Calculated properties

- InS [P63/mmc], sheet, 4 layers: PBE+D3(BJ) E_vac − E_VBM 5.91 eV
- rock-salt calcium selenide(001), t_film = 11.9 Å: HSE06@PBE E_vac − E_VBM 5.42 eV
- MoS₂ (molybdenum(IV) sulfide), two-dimensional structure: DFT (PBEsol) E_vac − E_VBM 5.99 eV
- AlGaN₂, two-dimensional structure: vdW-DF-cx E_vac − E_VBM 5.45 eV
- Hf2Zr3S10 [C2/m], sheet, 1 layer: r²SCAN+D3(BJ) E_vac − E_VBM 6.75 eV
- orthorhombic HfO₂ (hafnium dioxide) [Pca2₁, orthorhombic], (100) facet, t_film = 5.2 Å: DFT (PBE) E_vac − E_VBM 7.46 eV
- InAlSb2 [R3m], (11-20) surface, 9.1 Å film: PBE0@PBE E_vac − E_VBM 5.36 eV
- PbSiCTe, two-dimensional structure: DFT (PBEsol) (remark: doubtful) E_vac − E_VBM 4.32 eV
- orthorhombic InOBr (indium oxybromide) [Pmmn, orthorhombic], two-dimensional structure, 1 layer thick: r²SCAN+rVV10 E_vac − E_VBM 7.56 eV
- trigonal InAl₂BP₄(112̄0) [P3m1, trigonal], t_film = 7.5 Å: PBE0@PBE E_vac − E_VBM 6.03 eV
- Sn3GeC4, sheet: HSE06 hybrid DFT E_vac − E_VBM 5.00 eV
- trigonal InGaAlP₃(112̄0) [P3m1, trigonal], t_film = 4.0 Å: HSE06@PBE E_vac − E_VBM 6.17 eV
- α-germanium monoselenide, two-dimensional structure, thickness of 4 layers: rev-vdW-DF2 E_vac − E_VBM 4.73 eV; vs observed: GeSe (orthorhombic (GeS-type, Pnma)): ionisation energy = 5.47 eV (photoemission)
- monoclinic Ga₃AlAs₂Bi₂(010) [Cm, monoclinic], t_film = 10.8 Å: PBE+D3 E_vac − E_VBM 4.52 eV
- rhombohedral Sb₂SeTe₂ [R3m, rhombohedral], two-dimensional structure, thickness of 2 layers: optB88-vdW (remark: doubtful) E_vac − E_VBM 4.74 eV
- monoclinic BiSb₅Se₃Te₆ [Cm, monoclinic], two-dimensional structure, thickness of 2 layers: revPBE+D3(BJ) E_vac − E_VBM 4.68 eV
- PtSTe, two-dimensional structure: optB88-vdW (remark: doubtful) E_vac − E_VBM 6.46 eV
- cubic NaBiSe₂(001) [Fd3̄m, cubic], t_film = 15.1 Å: DFT-LDA E_vac − E_VBM 5.10 eV
- zinc-blende aluminium phosphide(110), t_film = 9.7 Å: r2SCAN meta-GGA E_vac − E_VBM 6.00 eV
- 2H-aluminum nitride(101̄0), t_film = 10.7 Å: DFT (PBE) E_vac − E_VBM 5.60 eV; vs observed: AlN (P63mc): ionisation energy = 9.5 eV (air-exposed epitaxial film, unchanged after sputter and anneal, synchrotron ARUPS)
- CsCl (cesium chloride), thin film exposing the (001) face, thickness of about 11 Å, with substitution of the outermost Cs by Tl: rSCAN E_vac − E_VBM 6.56 eV
- Bi₂O₂Te (bismuth oxytelluride), thin film exposing the (101) face, about 8 Å thick, orientation given in the ordered crystal's axes, with arsenic in place of the outermost bismuth: DFT (PBEsol) E_vac − E_VBM 5.34 eV
- rhombohedral GeSb₂SeTe₃ [R3m, rhombohedral], two-dimensional structure, 1 layer thick: HSE06 hybrid DFT (remark: doubtful) E_vac − E_VBM 4.46 eV
- CuInTe2 [I-42d], (110) surface, 4.4 Å film: RPBE E_vac − E_VBM 4.76 eV